crystal; space group; measured; functional; remark; E_f [eV per atom]
MoTi2C2Si; P-6m2; -; AM05; -; -0.71
AgHgAsTe3; Cc; -; DFT (PBEsol); -; -0.03
Cs2AuBiBr6; P4/mmm; -; MACE-MPA-0 (machine-learned potential); -; -1.18
ReWSe2Te2; P-6m2; -; rev-vdW-DF2; -; -0.06
Hg2ZnSSe2; Cm; -; DFT-LDA; -; -0.39
GaAlPSb; R3m; -; SevenNet-l3i5 (machine-learned potential); -; -0.24
TaInS2; P-6m2; -; DFT (PBEsol); -; -0.94
Sc5AlN6; C2/m; -; DFT (PBEsol); -; -1.93
CuPt-ordered In2PAs; -; -; PBE+D3; doubtful: it includes the strain energy of another functional's geometry; -0.23
ScInN2; P3m1; -; optB88-vdW; doubtful: it includes the strain energy of another functional's geometry; -1.00
VOF; Pnma; -; DFT-LDA; -; -2.69
CdSnO3; C2/m; -; DFT (PBEsol); -; -1.42
Sn2GeSiO8; Cmm2; -; SCAN; doubtful: it includes the strain energy of another functional's geometry; -2.08
NbMoN2; P-3m1; -; DFT (PBEsol); -; -0.94
HfTiO4; I41/amd; HfTiO4 (orthorhombic alpha-PbO2 type, disordered, Pbcn): formation enthalpy -2034 kJ/mol (powder, 298 K, oxide-melt solution calorimetry with tabulated oxide enthalpies); r2SCAN meta-GGA; -; -3.53
BaLuO2I; Cmcm; -; DFT (PBEsol); -; -2.82